DFT results

Calculations on Tl₂PbGeSe₄ (No. 121) with r²SCAN yield a ρ_calc of 7.08 g/cc, an energy relative to competing phases of 44 meV atom⁻¹ and a crystal binding energy relative to isolated atoms of 3.10 eV atom⁻¹.
Calculations on YCu₅S₄ (No. 15) with GGA-PBE yield a calculated band gap Eg of 1.2 eV.
Calculations on NaSiH₃ (sodium silanide) (No. 160) with HSE yield a calculated smallest valence-to-conduction band separation at the same k-point of 3.35 eV.
In the lab, EuIr2B2 (Fddd) shows a volume of 14.99 Å³/atom (diffraction). With GGA-PBE, we obtain for EuIr₂B₂ (No. 70) a V/N of 15 Å³ per atom.
Calculations on EuAl₂S₄ (europium thioaluminate) (No. 66) with r²SCAN yield a modulus of rigidity of 27 GPa and an E of 66 GPa.
Experimentally, KPF6 (Pa-3) has a volume of 14.32 Å³/atom (diffraction). With r2SCAN0, we obtain for KPF6 (Fm-3m) a V/N of 19 Å³ per atom.
Calculations on CeIr₄Os₃O₁₂ (No. 2) with r2SCAN+U yield a ρ_calc of 12.26 g/cc.
With r²SCAN, we obtain for Hf6NiSb2 (P-62m) a ρ_calc of 12.37 g/cc, a crystal binding energy relative to isolated atoms of 5.87 eV atom⁻¹ and a D(EF) of 0.55 per eV per atom.
Calculations on SrCu₂ZnO₄ (No. 123) with HSE yield an E_form of -1.4 eV atom⁻¹.
Calculations on Cs₂NiBr₆ (No. 225) with r²SCAN yield a net spin moment of 0.0 Bohr magnetons per atom.
Calculations on silver hollandite (AgMn₄O₈) with r2SCAN+U yield a net spin moment of 1.0 Bohr magnetons per atom.
With r²SCAN, we obtain for UPt2GaSi (P4/nmm) a ρ_calc of 13.27 g/cc, an energy relative to competing phases of 30 meV atom⁻¹, a crystal binding energy relative to isolated atoms of 5.74 eV atom⁻¹ and a D(EF) of 0.58 per eV per atom.
Calculations on Heusler Cu₂MnIn with r²SCAN yield a B0 of 111 GPa.
With r²SCAN, we obtain for KAuS₂ (No. 47) (spin-unpolarized) an E_form of -0.7 eV atom⁻¹.
Calculations on ordered CsSr₀.₅Ca₀.₅Bi (No. 26) with mBJ yield a calculated difference between the lowest direct gap and the fundamental band gap in mBJ of 0.00 eV.
With r2SCAN+U, we obtain for LiNiPt2O6 (C2/m) a V/N of 12 Å³ per atom.